Q: What does GGA-PBEsol give for the indium aluminum nitride InAlN2 in Pm?
A: The volumetric mass density is 6.730 g/cm³, the ⟨dNN⟩ is 2.119 Å, the lattice parameter along the a axis is 5.366 Å, the length of lattice vector b is 3.076 Å, the lattice constant c is 7.614 Å and the angle β between the conventional lattice vectors a and c is 90.06 °.

Task: estimate the r²SCAN result for the vanadium tantalum niobium carbide VTaNbC3 in Cm.
Answer: volumetric mass density 9.541 g/cm³ and ⟨dNN⟩ 2.168 Å

Task: estimate the rVV10 result for C5Hf2Si4 in R-3m.
Answer: volumetric mass density 6.677 g/cm³, ⟨dNN⟩ 2.002 Å, lattice parameter along the a axis 3.140 Å, lattice constant c 46.27 Å and mean distance between the hafnium site and the 3 closest atoms 2.231 Å

Task: estimate the GGA-PBEsol result for the hafnium niobium oxide HfNbO4 in Pc.
Answer: volumetric mass density 8.729 g/cm³, ⟨dNN⟩ 2.054 Å, lattice parameter along the a axis 4.961 Å, length of lattice vector b 5.145 Å, lattice constant c 5.000 Å and angle β between the conventional lattice vectors a and c 90.68 °

Task: estimate the rev-vdW-DF2 result for CuSnO2 in Pm.
Answer: volumetric mass density 6.418 g/cm³, ⟨dNN⟩ 2.042 Å, lattice parameter along the a axis 3.684 Å, length of lattice vector b 3.456 Å, lattice constant c 4.393 Å and angle β between the conventional lattice vectors a and c 97.68 °

Q: What does r²SCAN give for the lanthanum scandium tantalum oxide LaScTa2O8 in P2?
A: The volumetric mass density is 7.256 g/cm³, the ⟨dNN⟩ is 1.980 Å, the lattice parameter along the a axis is 5.109 Å, the length of lattice vector b is 5.722 Å, the lattice constant c is 5.290 Å and the angle β between the conventional lattice vectors a and c is 94.32 °.

Task: estimate the r²SCAN result for the cadmium zinc selenide CdZnSe2 in P3m1.
Answer: volumetric mass density 5.421 g/cm³, ⟨dNN⟩ 2.516 Å, lattice parameter along the a axis 4.155 Å, lattice constant c 20.64 Å and mean distance between the selenium site and the 4 closest atoms 2.559 Å

Task: estimate the LDA result for the magnesium cadmium selenide MgCdSe2 in P3m1.
Answer: volumetric mass density 4.637 g/cm³, ⟨dNN⟩ 2.566 Å, lattice parameter along the a axis 4.221 Å, lattice constant c 6.838 Å and mean distance between the selenium site and the 4 closest atoms 2.579 Å

Q: What does GGA-PBEsol give for the barium lead hafnium sulfide BaPbHf2S6 in P4/mmm?
A: The volumetric mass density is 6.226 g/cm³, the ⟨dNN⟩ is 2.658 Å, the lattice parameter along the a axis is 4.923 Å, the lattice constant c is 9.835 Å and the mean distance between the hafnium site and the 6 closest atoms is 2.461 Å.

Q: What does r²SCAN give for intermetallic ReAg in Cmmm?
A: The volumetric mass density is 15.32 g/cm³, the ⟨dNN⟩ is 2.690 Å, the lattice parameter along the a axis is 2.773 Å, the length of lattice vector b is 4.609 Å, the lattice constant c is 4.986 Å and the mean distance between the rhenium site and the 14 closest atoms is 2.950 Å.

Task: estimate the GGA-PBE result for Rh.
Answer: volumetric mass density 12.16 g/cm³, ⟨dNN⟩ 2.709 Å, lattice parameter along the a axis 3.831 Å and mean distance between the rhodium site and the 12 closest atoms 2.709 Å
As measured, it has a density of 12.5 g/cm³ (fcc, 298 K) and a = 3.803 Å (fcc, 298 K).

Q: What does r²SCAN give for Cl2OSr2 in Cmmm?
A: The volumetric mass density is 3.619 g/cm³, the ⟨dNN⟩ is 2.706 Å, the lattice parameter along the a axis is 5.064 Å, the length of lattice vector b is 13.68 Å, the lattice constant c is 3.473 Å and the mean distance between the chlorine site and the 12 closest atoms is 3.304 Å.

Task: estimate the GGA-PBEsol result for Cs2ScAgCl6 in P4/mmm (P4/mmm order with 33% unlike pairs).
Answer: volumetric mass density 3.722 g/cm³ and ⟨dNN⟩ 2.687 Å

Q: What does GGA-PBE give for cubic perovskite CaCl3Cs in Pm-3m (-3% biaxial strain in the (110) plane)?
A: The volumetric mass density is 2.951 g/cm³, the ⟨dNN⟩ is 2.900 Å, the shortest center-to-vertex distance in the Ca coordination polyhedron is 2.650 Å, the longest Ca–neighbour distance in the first coordination sphere is 2.725 Å and the strain perpendicular to the (110) plane is 2.368 %.
Experimentally, unstrained CaCl3Cs (Pm-3m) has a density of 2.9 g/cm³.

Q: What does GGA-PBE give for intermetallic SrGa3 in Pm-3m?
A: The volumetric mass density is 5.289 g/cm³, the ⟨dNN⟩ is 3.206 Å, the lattice parameter along the a axis is 4.533 Å and the mean distance between the gallium site and the 12 closest atoms is 3.206 Å.

Q: What does GGA-PBEsol give for the magnesium cadmium zinc oxide MgCdZn2O4 in P3m1 (P3m1 order with 10% unlike pairs)?
A: The volumetric mass density is 5.344 g/cm³, the ⟨dNN⟩ is 1.991 Å, the lattice parameter along the a axis is 3.311 Å and the lattice constant c is 21.70 Å.

Task: estimate the GGA-PBEsol result for AsCu6P3 in R-3m.
Answer: volumetric mass density 5.919 g/cm³, ⟨dNN⟩ 2.300 Å, lattice parameter along the a axis 7.640 Å, lattice constant c 9.143 Å and mean distance between the copper site and the 8 closest atoms 2.502 Å

Q: What does GGA-PBE give for the lead titanium hafnium oxide Pb2TiHfO6 in P4/mmm?
A: The volumetric mass density is 9.091 g/cm³, the ⟨dNN⟩ is 2.171 Å, the lattice parameter along the a axis is 5.734 Å, the lattice constant c is 4.094 Å and the mean distance between the hafnium site and the 6 closest atoms is 2.074 Å.

Q: What does GGA-PBE give for the magnesium oxide MgO (-0.75% uniaxial strain along [110])?
A: The volumetric mass density is 3.512 g/cm³, the ⟨dNN⟩ is 2.116 Å, the shortest center-to-vertex distance in the O coordination polyhedron is 2.116 Å, the longest O–neighbour distance in the first coordination sphere is 2.129 Å and the avg. transverse strain εT is 0.134 %.
As measured, unstrained MgO (magnesia, Fm-3m) has a density of 3.58 g/cm³.

Q: What does GGA-PBEsol give for the indium gallium phosphide In5Ga3P8 in C2?
A: The volumetric mass density is 4.772 g/cm³, the ⟨dNN⟩ is 2.431 Å, the lattice parameter along the a axis is 11.84 Å, the length of lattice vector b is 6.649 Å, the lattice constant c is 9.373 Å and the angle β between the conventional lattice vectors a and c is 103.5 °.

Q: What does GGA-PBEsol give for CO2 in Fm-3m?
A: The volumetric mass density is 3.373 g/cm³, the ⟨dNN⟩ is 1.916 Å, the lattice parameter along the a axis is 4.425 Å and the minimum distance from C to any other atom is 1.916 Å.
In the lab, CO2 (solid, Pa-3) shows a density of 1.565 g/cm³ (193 K).

Q: What does GGA-PBE give for intermetallic AgAl in P2_13?
A: The volumetric mass density is 6.540 g/cm³, the ⟨dNN⟩ is 2.682 Å, the lattice parameter along the a axis is 5.154 Å and the mean distance between the silver site and the 7 closest atoms is 2.762 Å.

Task: estimate the GGA-PBE result for intermetallic Os2AuZn4Ga in R-3m.
Answer: volumetric mass density 12.88 g/cm³, ⟨dNN⟩ 2.638 Å, lattice parameter along the a axis 4.357 Å and mean distance between the gold site and the 8 closest atoms 2.660 Å

Q: What does GGA-PBE give for the europium cobalt germanide EuCo2Ge2 in I4/mmm?
A: The volumetric mass density is 8.241 g/cm³, the ⟨dNN⟩ is 2.505 Å, the lattice parameter along the a axis is 4.000 Å, the lattice constant c is 10.45 Å and the mean distance between the cobalt site and the 4 closest atoms is 2.343 Å.
As measured, EuCo2Ge2 (I4/mmm) has a = 4.04, c = 10.47 Å (ThCr2Si2-type tetragonal, 300 K, powder x-ray diffraction).

Task: estimate the GGA-PBEsol result for hexagonal close-packed Ta.
Answer: volumetric mass density 16.57 g/cm³, ⟨dNN⟩ 2.872 Å, lattice parameter along the a axis 2.872 Å, lattice constant c 5.079 Å and minimum distance from Ta to any other atom 2.872 Å
In experiments on Ta (Im-3m), the density is 16.6 g/cm³ (bulk).

Task: estimate the GGA-PBEsol result for FeHf2NbO8 in Cmm2.
Answer: volumetric mass density 7.489 g/cm³, ⟨dNN⟩ 1.996 Å, lattice parameter along the a axis 6.688 Å, length of lattice vector b 6.749 Å, lattice constant c 6.227 Å and mean distance between the iron site and the 6 closest atoms 2.034 Å

Task: estimate the GGA-PBEsol result for the hafnium titanium nitride Hf3TiN4 in Pm-3m.
Answer: volumetric mass density 12.16 g/cm³, ⟨dNN⟩ 2.218 Å, lattice parameter along the a axis 4.436 Å and mean distance between the hafnium site and the 6 closest atoms 2.218 Å

Task: estimate the GGA-PBE result for HgCdC2O6 in R-3.
Answer: volumetric mass density 5.745 g/cm³, ⟨dNN⟩ 1.515 Å, lattice parameter along the a axis 5.067 Å, lattice constant c 16.89 Å and mean distance between the cadmium site and the 6 closest atoms 2.332 Å

Task: estimate the GGA-PBE result for CO8Si3 in Fmm2.
Answer: volumetric mass density 1.971 g/cm³, ⟨dNN⟩ 1.513 Å, lattice parameter along the a axis 5.058 Å, length of lattice vector b 12.47 Å, lattice constant c 11.98 Å and mean distance between the carbon site and the 4 closest atoms 1.383 Å

Q: What does GGA-PBE give for the niobium titanium chromium nitride Nb2TiCrN4 in P2/m?
A: The volumetric mass density is 7.074 g/cm³, the ⟨dNN⟩ is 2.122 Å, the lattice parameter along the a axis is 5.239 Å, the length of lattice vector b is 3.039 Å, the lattice constant c is 5.336 Å and the angle β between the conventional lattice vectors a and c is 109.2 °.

Q: What does GGA-PBEsol give for pyrite-type OsS2 in Pa-3?
A: The volumetric mass density is 9.577 g/cm³, the ⟨dNN⟩ is 2.280 Å, the lattice parameter along the a axis is 5.608 Å and the mean distance between the osmium site and the 6 closest atoms is 2.342 Å.
When it is measured, the density is 9.47 g/cm³ (cubic) and a = 5.61 Å (pyrite).

Q: What does r²SCAN give for intermetallic Ca4ZnBi in P4mm?
A: The volumetric mass density is 3.704 g/cm³, the ⟨dNN⟩ is 3.198 Å, the lattice parameter along the a axis is 4.778 Å, the lattice constant c is 8.538 Å and the mean distance between the zinc site and the 9 closest atoms is 3.330 Å.